Compound; Symmetry; Case; Functional; Remark; Result; observed
ordered Hf0.4Zr0.6N; No. 12; -; r2SCAN+SOC; -; mean density of states in a window of roughly ±0.4 eV centred on EF 0.317 states/eV per atom; -
SnPb4SeTeS3; No. 44; -; DFT (PBE); -; mean S–neighbor distance (6 nearest neighbors) 3.049 angstrom; -
wurtzite Si0.5Ge0.5 (10-10); -; d_slab = 16.9 Å, hydrogen termination; DFT (PBE); -; ionization energy 4.28 eV; -
cesium hexafluorosilicate; No. 225; antimony-for-silicon substitution, sublattice concentration 1/4; DFT (PBEsol); doubtful; calculated width of the largest electronic gap close to EF 3.501 eV; -
ordered Hg0.8Zn0.2S (11-20); No. 160; 8.3 Å thick film; HSE06+D4; -; CBM depth below vacuum 4.56 eV; -
rutile titanium dioxide (001); -; 4.4 Å thick film; HSE06 hybrid DFT; -; calculated band gap 3.01 eV; bulk TiO2 (rutile, P42/mnm): band gap 3.05 eV
SnCa2PCl3; No. 123; neutral interstitial copper atom, supercell of 28 atoms; PBE+D3(BJ); -; mean density of states in a window of roughly ±0.4 eV centred on EF 0.151 states/eV per atom; -
MoSiC2; No. 160; -; DFT (PBE); -; "a-axis lattice constant 3.112 angstrom; lattice constant c 16.75 angstrom; mass density 5.251 g/cc; mean NN distance 1.936 angstrom; closest atom–atom distance 1.878 angstrom"; -
2H-WS2; P63/mmc; -; rVV10; -; "a-axis lattice constant 3.214 angstrom; lattice constant c 12.48 angstrom"; a = 3.154 Å (2H)
Cu5Mn; No. 10; -; SevenNet-0 (machine-learned potential); -; "VRH shear modulus G 35.51 GPa; aggregate Young's modulus Y (VRH) 96.03 GPa"; -
LaSbTe; P4/nmm; -; MS2; -; calculated band gap 0.00 eV; -
HfWO4; Cmmm; -; DFT (PBEsol); doubtful; mean density of states in a window of roughly ±0.4 eV centred on EF 0.596 states/eV per atom; -